Simulation summary

PBE0@PBE run on Zn2SeTe (R3m), -1% uniaxial strain along [0001] finished: calculated lowest direct bandgap = 2.135 eV [experimental value: unstrained ZnSe0.5Te0.5 (alloy, F-43m): band gap = 2.3 eV]
PBE0 run on manganese phosphorus trisulfide (MnPS3) (C2/m), +5.4% [010]/[100] shear strain finished: calculated lowest direct bandgap = 3.551 eV, largest local spin magnetic moment μ_spin = 4.443 Bohr magnetons [experimental value: unstrained MnPS3 (C2/m): optical gap = 2.94 eV (with localised transitions between d levels at lower energies, at 5 K), ordered moment = 4.43 μB (for Mn, by neutron diffraction)]
HSE06@PBE run on RbInH4 (I-4m2) finished: calculated lowest direct bandgap = 4.404 eV
HSE06@PBE run on monoclinic TaBiBa2O6, biaxially strained by -1.5% in the (100) plane (remark: doubtful: the step to a band edge, which was taken from another method's bands, may not hold here) finished: calculated lowest direct bandgap = 3.530 eV [experimental value: TaBiBa2O6 (R-3): band gap = 3.2 eV (film, 40 nm, optical absorption)]
DFT (PBE) run on CdK4P2 (R-3m), lattice fixed to that of K4ZnP2 finished: calculated lowest direct bandgap = 1.072 eV
DFT (r2SCAN) run on LaBiAl2O6 (P4/mmm), on the lattice of LaBiFe2O6 finished: calculated lowest direct bandgap = 3.495 eV
hybrid DFT (HSE06) run on cubic diamond (carbon) finished: calculated lowest direct bandgap = 6.990 eV [experimental value: smallest direct gap = 7.02 eV (diamond, single crystal, 295 K, reflectance)]
PBE+D3(BJ) run on InAlO3 (R32) finished: calculated lowest direct bandgap = 2.876 eV
rev-vdW-DF2 run on InScN2 (R3m) finished: calculated lowest direct bandgap = 0.885 eV
hybrid DFT (HSE06) run on stannic oxide (SnO2) (P63/mmc) finished: calculated lowest direct bandgap = 3.525 eV [experimental value: SnO2 (rutile, P42/mnm): band gap = 3.59 eV (direct forbidden)]
r²SCAN+D3(BJ) run on Li5PH2 (P4/mmm) finished: calculated lowest direct bandgap = 0.932 eV
hybrid DFT (HSE06) run on ZnCdMgO3 (P-3m1), biaxially strained by +2% in the (11-20) plane finished: calculated lowest direct bandgap = 2.368 eV
DFT (PBEsol) run on K3NaCr2O8 (P-3m1), +3% uniaxial strain along [0001] finished: calculated lowest direct bandgap = 2.934 eV
DFT (PBE) run on Sn2NBr, 2D slab, -0.8% in-plane uniaxial strain perpendicular to the shortest lattice vector finished: calculated lowest direct bandgap = 0.756 eV
hybrid DFT (HSE06) run on ordered Li0.8Na0.2F (I4/mmm) finished: calculated lowest direct bandgap = 10.24 eV
mBJ run on ordered GaAs0.5Sb0.5 (Pmc21), -1% [100] uniaxial strain finished: calculated lowest direct bandgap = 0.512 eV [experimental value: unstrained GaAs0.5Sb0.5 (alloy, F-43m): band gap = 0.81 eV]
PBE0 run on ordered MgSn0.5Si0.5O3 (R3) finished: calculated lowest direct bandgap = 5.890 eV
HSE06@PBE run on ordered In0.4Al0.6P0.2As0.8 (Cm) finished: calculated lowest direct bandgap = 1.776 eV
hybrid DFT (HSE06) run on ordered HfS0.75Te0.75Se0.5, 2D slab, biaxial in-plane strain ε = +2% finished: calculated lowest direct bandgap = 0.631 eV
DFT (PBEsol) run on Hf2YKO6 (Amm2), P = 15 GPa finished: calculated lowest direct bandgap = 4.124 eV
DFT (PBEsol) run on ordered CuIn0.5Ga0.5O2 (C2/m), +2% [001] uniaxial strain finished: calculated lowest direct bandgap = 0.684 eV
DFT (r2SCAN) run on InGaAsSb (R3m) (remark: doubtful: the gap is so narrow that the bands may be crossed or inverted) finished: calculated lowest direct bandgap = 0.138 eV
DFT (PBEsol) run on AgNaO2 (C2/m), +4.5% [010]/[100] shear strain finished: calculated lowest direct bandgap = 1.040 eV
r²SCAN0 run on tetragonal silver(I) iodide (P4/nmm), biaxially strained by +3% in the (001) plane finished: calculated lowest direct bandgap = 3.227 eV [experimental value: unstrained AgI (P63mc): band gap = 2.8 eV]